Calculated properties

| Formula | Space group | Case | experimental value | Theory | Remark | Result |
|---|---|---|---|---|---|---|
| (001) orthorhombic strontium stannate surface | #62 | film thickness 11.4 Å | - | rigid-ion Morse (force field) | doubtful | surface energy 1.71 J/m2 |
| rhombohedral polonium | - | - | volume = 36.61 Å³/atom (diffraction) | r2SCAN | doubtful | average volume per atom 37.1 Å³ per atom |
| Ca$_2$Ru$_3$O$_8$ | #12 | - | - | HSE06 | doubtful: it includes the strain energy of another functional's geometry | formation energy from the elements -1.67 eV per atom |
| MgZrSe2 | P63/mmc | - | - | r2SCAN | - | average volume per atom 20.3 Å³ per atom |